How well do first-principles methods describe AgCoF5 (C2/c)?

Volume
- calculated, r2SCAN+rVV10: 13.21 Å³/atom
- calculated, r2SCAN: 13.69 Å³/atom
- calculated, r2SCAN+U: 13.65 Å³/atom
- calculated, HSE06: 14.43 Å³/atom
- calculated, PBE+U: 14.85 Å³/atom
- calculated, r2SCAN+U+rVV10: 13.21 Å³/atom
- lab: 13.41 Å³/atom (293 K, diffraction)